Q: What does a collision-limit estimate on PBE0-D3(BJ) give for the gas-phase reaction W(iPr)Cl5 → WCl5 + iPr (remark: not checked against measurements; spin-orbit coupling is treated only roughly)?
A: The maximum possible log10 k∞ at 200 °C, k∞ in s⁻¹ is 11.9.

Task: estimate the RPBE on rescaled rev-vdW-DF2 geometries result for Al-terminated RuAl(100) with one Ru atom 4.3 Å below the surface replaced by Zr (remark: the same calculation in rev-vdW-DF2 missed its lab check on pure metals).
Answer: formation energy of substitutional Zr on the Ru site (referenced to the elemental solids) 0.25 eV

Q: What does PBEsol ΔSCF on r2SCAN+rVV10 geometries give for a C atom (in C12H14Hf; bonded to 3 H and C; 1.1 Å above the adsorbate-free surface's top heavy atom) of the adsorbed product of the step O-H* + O-Hf(MeCp)2(OMe)* → (O)2Hf(MeCp)2* + MeOH (earlier: Hf(MeCp)2Me(OMe) binds at O-H and loses Me as CH4) on hydroxylated monoclinic HfO2(-111) surface (2.3 terminal OH/nm², 2.3 bridging OH/nm²) (adsorbate coverage of 0.76 per nm²) (remark: not checked against measurements; the product may have lower forms)?
A: The core-level C 1s binding-energy shift (relative to C bonded to 3 H and C in gaseous Hf(MeCp)2Me(OMe)) is -0.26 eV.

Q: What does DFT-LDA give for a single layer of SnS-type SnTe (polar initial guess, then relaxed) (remark: not checked against measurements; it has no polar well)?
A: The theoretical band gap is 0.50 eV.

Q: What does r2SCAN meta-GGA give for (111) cleavage through a layer of substitutional C on Si sites in silicon [Fd-3m] (1.95 C atoms/nm² (1 per 4 primitive surface cells), charge-neutral supercell, cleaved between atomic layers 2.36 Å apart) (remark: not checked against measurements; may depend on the slab's thickness; less certain, as the guest may lift the face's reconstruction)?
A: The change in relaxed ideal work of fracture per C atom (energy at the new surface minus that in the bulk, negative if embrittling) is -0.49 eV, the change in relaxed work of separation ΔW_sep/W_sep,0 relative to the pure crystal is -5.1 % and the relaxed work of separation W_sep (both surfaces combined) is 2.88 J m⁻².

Task: estimate the HSE06 ΔSCF on r2SCAN+rVV10 geometries result for an F atom (in CF2; bonded to C; one of 2 alike) of reacted CF2 (inserted into a surface Si-O bond) on dried amorphous SiO2, with strained, exposed Si and 1.4 free OH per nm² (coverage 0.69 per nm²) (remark: not checked against measurements; one small patch, and a learned potential made the glass; the surface is metastable, as it has a lower form; other products may be lower).
Answer: F 1s binding energy shift relative to F bonded to C in gas-phase CF2 -2.63 eV

Task: estimate the rev-vdW-DF2 result for a parallel bilayer of PtS2 on HfS2 in AbC CaB stacking (stacking listed bottom to top, anions in uppercase, layers strained to a common in-plane lattice constant) (remark: not checked against measurements; sensitive to the choice of valence shells).
Answer: stacking energy relative to AbC AbC 92.58 meV per unit cell and interlayer spacing d (between the facing atomic planes) 3.541 Å

Q: What does r2SCAN + T-matrix and Boltzmann transport give for Nb_Zn in B4 zinc oxide (1E20 defects/cc, defect charge +3, free-carrier scattering off) (remark: this method missed its lab check on dopants that give free carriers; the change in the bonds probably reaches beyond the atoms calculated)?
A: The mean phonon-defect scattering rate at 1.5 THz (mass perturbation only) is 0.21 ns⁻¹, the mean phonon-defect scattering rate at 2 THz (mass perturbation only) is 0.93 ns⁻¹, the mean phonon-defect scattering rate at 3 THz (mass perturbation only) is 9.5 ns⁻¹ and the mean phonon-defect scattering rate at 4 THz (mass perturbation only) is 8.0 ns⁻¹.

Task: estimate the r2SCAN-D4//ωB97X-D3(BJ) result for S⁻ formation from gaseous WSCl by electron-induced ion-pair dissociation, leaving WCl⁺ (remark: not checked against measurements).
Answer: thermodynamic threshold (T = 0 K) 11.51 eV

Task: estimate the HSE06 ΔSCF on r2SCAN+rVV10 geometries result for a Cl atom (bonded to B) of intact adsorbed BCl3 on pristine (0001) facet of α-phase Al2O3 (adsorbate coverage of 0.73 per nm²) (remark: its lab check passed, but had no case like this; at best metastable, as a reacted form is lower; a bond of the surface opens).
Answer: binding energy Eb of the chlorine 2p3/2 level with respect to the vacuum level of the surface without adsorbates (calibrated to one measured line) 205.03 eV

Q: What does r2SCAN+rVV10 give for NO adsorbate on a distorted, bare cubic TaN(100) slab (adsorbed as the whole molecule, 0.65 per square nanometre) (remark: the program warned about an electronic state; the thin slab distorts; the surface is metastable, as it has a lower form; a bond of the surface opens)?
A: The shortest O_ads–Ta_surf bond distance is 1.99 Å, the shortest N_ads–Ta_surf bond distance is 1.83 Å and the largest change in N-O bond length on adsorption is 0.217 Å.

Task: estimate the HSE06-D3(BJ)//r2SCAN+rVV10 result for a neutral Sn atom on Si's site in biaxially strained H-passivated Si(001)-2×1 (ε = +1.5%) (simulation cell of area 2.44 nm²) (remark: its k-points omit Γ, so the gap may be too wide).
Answer: theoretical gap of the thin slab with its surface states (with Sn in the sixth atomic layer) 1.69 eV, highest occupied level of the slab (with Sn in the sixth atomic layer, relative to vacuum) -5.23 eV, lowest unoccupied level of the slab (with Sn in the sixth atomic layer, relative to vacuum) -3.53 eV, theoretical gap of the thin slab with its surface states (with Sn in the ninth atomic layer) 1.69 eV, highest occupied level of the slab (with Sn in the ninth atomic layer, relative to vacuum) -5.22 eV and lowest unoccupied level of the slab (with Sn in the ninth atomic layer, relative to vacuum) -3.53 eV

Task: estimate the r2SCAN meta-GGA result for an In atom (bonded to 6 O at 2.03 to 2.34 Å) in a-InGaZnO4 obtained at a quenching rate of 3 K ps⁻¹ (no defects, quench #4) (remark: such values missed their lab check, which had only other elements; a learned potential made the glass).
Answer: C_Q(¹¹⁵In) -358 MHz and quadrupolar asymmetry parameter ηQ 0.33

Task: estimate the LAK on r2SCAN geometries result for an O atom (bonded to 1 In and 2 Ga; 3.26 Å from the defect) at interstitial H (charge +1; as a hydroxyl; nearest metals Ga at 2.5 Å, In at 2.7 Å, Ga at 2.8 Å, Zn at 2.8 Å and In at 2.9 Å) in amorphous In-Ga-Zn oxide (In:Ga:Zn = 2:2:1) (remark: such values missed their lab check; a learned potential made the glass).
Answer: ¹⁷O quadrupole coupling constant (C_Q) 4.01 MHz

Task: estimate the r2SCAN-D4/SMD//B3LYP-D4 result for the aqueous cleavage of the Al-O bond of [Al(OH)3-OSi(OH)3]⁻ (a cluster model of a silicate of Al) by HF with H3O⁺ (3 extra explicit H2O, [preassociated etchant] = 1 M, via initial coordination of the entering group to the metal) (remark: this method missed its lab check; the metal has fewer neighbors than in many solids, so may react far more easily than its film; the metal may hold too few waters; ωB97M-V's barriers on metals are below measured ones; forms with a further bridge, which can be much lower, were left out).
Answer: largest free energy barrier at 25 °C measured from the reactants or any preceding minimum 41.2 kJ mol⁻¹ and log10 of the reaction rate per bond in 1/s from the Eyring equation at 25 °C with the preassociated etchant complex at 1 M 5.6

Task: estimate the scalar-relativistic ωB97M-V result for a single gas-phase pair of neutral C and Cd atoms (lowest-energy electronic solution found, classical scattering integral over the repulsive part of the pair potential, energy as ECM) (remark: not checked against measurements).
Answer: momentum-transfer cross section at 100 eV 2.59 Å², momentum-transfer cross section at 300 eV 1.50 Å², momentum-transfer cross section at 1000 eV 0.735 Å² and momentum-transfer cross section at 3000 eV 0.320 Å²

Task: estimate the transition-state theory on rev-vdW-DF2//r2SCAN+rVV10 result for the reaction C2H7ClNSi* + H* → C2H8ClNSi at a full inhibitor layer of dichlorodimethylsilane (bound by SiMe2Cl2 + H* → SiC2H6Cl* + HCl; 2.6 per nm²) on amorphous Si3N4 with 4.3 NH2 and 4.3 NH per nm² (1.16 nm² cell) (remark: r2SCAN+rVV10 missed its lab check on layers' densities and losses; its edge-sharing tetrahedra may be unusually reactive; one patch of a glass that a learned potential made; the products lie above the transition state; the slab has a lower form).
Answer: Arrhenius activation energy for the forward reaction (250 °C) 2.16 eV and log10 of the forward rate constant in s⁻¹ at 250 °C -7.7

Q: What does r2SCAN ΔSCF on r2SCAN+rVV10 geometries give for a C atom (bonded to 3 H and C) of intact adsorbed EtSH on OH-terminated m-ZrO2(-111) (4.5 bridging OH nm⁻²) (adsorbate coverage of 0.75 per nm²) (remark: not checked against measurements; at best metastable, as a reacted form is lower)?
A: The ΔEB(C 1s) relative to C bonded to 3 H and C in C2H5SH(g) is -0.83 eV, the initial-state part of the C 1s shift (relative to C bonded to 3 H and C in gaseous EtSH) is 0.31 eV and the final-state (screening) part of the C 1s shift (relative to C bonded to 3 H and C in gaseous EtSH) is -1.14 eV.

Q: What does harmonic transition-state theory on r2SCAN+rVV10//rev-vdW-DF2 give for the reaction SiHCl3* → SiCl3* + H* on Co/Si-terminated CoSi2(110) (remark: the same calculation in rev-vdW-DF2 missed its lab check on barriers; it probably has a faster way to split; no saddle was found on the path)?
A: The log10 of the reverse rate coefficient in s⁻¹ per surface site at 300 °C, for unit coverages of the reacting species is 3.8 and the log10 of the probability of reaction per surface impingement from the gas at 300 °C is -0.1.

Task: estimate the r2SCAN meta-GGA result for an O atom (bonded to 2 Ga and 1 Zn; 3.58 Å from the defect) at an O vacancy (charge 0; the missing O was bonded to 2 Ga and 1 Zn; nearest metals Ga at 1.4 Å, Zn at 1.8 Å, Ga at 2.1 Å, Ga at 3.3 Å and Zn at 3.3 Å) in amorphous ternary oxide containing gallium and zinc in a mole ratio of 1 to 1 (remark: such values missed their lab check; a learned potential made the glass).
Answer: ¹⁷O quadrupole coupling constant (C_Q) 5.91 MHz and quadrupolar asymmetry parameter ηQ 0.36

Q: What does r2SCAN+rVV10 give for a 4-layer MoS2 slab in the AbA CaC AcA CaC stacking configuration (bottom-up stacking notation, uppercase anions) (remark: not checked against measurements)?
A: The areal binding energy per interlayer interface is 22.20 meV Å⁻², the potential step ΔV (upper minus lower vacuum) is 55.9 mV and the 2D sheet polarization normal to the plane (positive toward the top) is 0.495 pC/m.

Q: What does RPA on r2SCAN's orbitals give for an Li atom inserted into amorphous Si4O5N2 (in charge state +1, mean value across supercells) (remark: not checked against measurements; a learned potential made the glass; from 1 of 2 cells)?
A: The barrier change versus r2SCAN for 10 Å migration from the most stable site is -0.02 eV.

Q: What does ωB97M-V//ωB97X-D3(BJ) give for the gas-phase dissociation RuEt(CO)⁻ → RuEt⁻ + CO (remark: not checked against measurements; unsure, as CCSD(T) disagrees; a ground state's spin is unsure; spin-contaminated)?
A: The energy change on dissociation at 0 K is 2.18 eV.

Q: What does RPBE + Boltzmann transport with electron-phonon scattering give for RhBe [Pm-3m] (remark: the same calculation in r2SCAN missed its lab check)?
A: The phonon contribution to the electrical resistivity at 295 K is 6.63 uOhm cm and the electron mean free path at 295 K, ρλ/ρph is 8.31 nm.

Q: What does rev-vdW-DF2 give for the elementary step TiHCl3* + * → TiCl3* + H* on Al3Ti(110) with Al termination (remark: this method puts whole depositions too far uphill)?
A: The reaction energy for separately adsorbed reactants and products is 0.40 eV.

Task: estimate the RPBE//rev-vdW-DF2 result for Al3Zr5 [I4/mcm].
Answer: formation energy from the elements -0.38 eV/atom
In experiments on it, the formation enthalpy is -384 kJ/mol (Knudsen effusion).

Task: estimate the r2SCAN + Landauer transport result for Co substituting for Si at the (011) twin boundary in C54 TiSi2 (solute loading 3.53 atoms nm⁻², a the shortest axis, c the longest) (remark: this method missed its lab check on pure metals' clean boundaries; what a magnetic solute adds depends strongly on the functional; the functionals differ on the solute's moment; may not be converged).
Answer: AR_↑ 3.51 fΩ m² and spin-down areal resistance 3.47 fΩ m²

Q: What does B2GP-PLYP-D3(BJ)//ωB97X-D3(BJ) give for the gas-phase dissociative ionization e⁻ + MnBr(CO)5 → Mn(CO)5⁺ + Br + 2 e⁻ (remark: not checked against measurements)?
A: The thermodynamic threshold (T = 0 K) is 10.60 eV.

Q: What does rev-vdW-DF2 give for H2 adsorbed on Mo(110) already carrying 7.1 F adatoms per square nanometre (A = 1.12 nm²) (remark: the layer rearranges into a higher form than its reference, and a lower one may exist)?
A: The smallest bond length between H of the adsorbate and Mo of the surface is 1.91 Å and the internal H-H bond length of the adsorbate is 0.86 Å.

Q: What does r2SCAN meta-GGA give for oxygen interstitial (O_i) in amorphous In-Zn oxide with In:Zn = 1:1 (charge 0, as a peroxide ion, with O bonded to Zn at 1.96 Å, In at 2.13 Å, and O bonded to Zn at 1.92 Å, In at 2.35 Å) (remark: a learned potential made the glass)?
A: The O–O bond distance is 1.488 Å, the highest local vibrational mode frequency of the defect (harmonic, frozen host) is 864 cm-1 and the mean atoms-in-molecules (AIM) charge of that oxygen is -0.71 e.

Task: estimate the PBEsol ΔSCF on r2SCAN geometries result for H_i-v_Sn in romarchite (tin monoxide) (charge -1, atom: O with 1 H at 0.97 Å and 3 Sn at 2.29 to 2.34 Å, 1.0 Å from the defect) (remark: such values missed their lab check).
Answer: O 1s core-level binding energy shift from the defect-free crystal 1.20 eV

Q: What does r2SCAN+rVV10//rev-vdW-DF2 give for the reaction SiCl2F* → SiClF* + Cl* on Ru/Si-terminated CsCl-type RuSi(110) (remark: not checked against measurements)?
A: The reaction energy for separately adsorbed reactants and products is 0.53 eV.